Computed values

CHGNet 0.3.0 (machine-learned potential) predicts that Pb7S6Se (C2/m, no. 12) (uniaxially strained by -1% along [001]) has a volume of 28 Å³/atom.
GGA-PBEsol gives anatase-type stannic oxide (I41/amd, no. 141) (uniaxially strained by -1% along [110]) a volume of 14 Å³/atom. In the lab, unstrained SnO2 (P42/mnm) shows a volume of 11.91 Å³/atom (diffraction).
PBE+D3(BJ) predicts that TaW2MoSe8 (Pmm2, no. 25) (+2% biaxial strain parallel to (010)) has a volume of 21 Å³/atom.
GGA-PBEsol predicts that wurtzite cadmium(II) sulfide (P63mc, no. 186) has a volume of 25 Å³/atom. When it is measured, the volume is 25.12 Å³/atom (diffraction).
PET-MAD-S 1.6 (machine-learned potential) gives Ta2NbWC4 (R3m, no. 160) a volume of 11 Å³/atom.
DFT-LDA gives MnVNP (Cc, no. 9) (-1.6% biaxial strain parallel to (001)) a volume of 10 Å³/atom.
SevenNet-0 (machine-learned potential) gives stannite-type Cu2CoSiS4 (-0.8% biaxial strain parallel to (001)) a volume of 18 Å³/atom. Experimentally, unstrained Cu2CoSiS4 (I-42m) has a volume of 17.87 Å³/atom (diffraction).
GGA-PBE predicts that ScOs2 (P63/mmc, no. 194) (uniaxially strained by +1.5% along [1-100]) has a volume of 17 Å³/atom.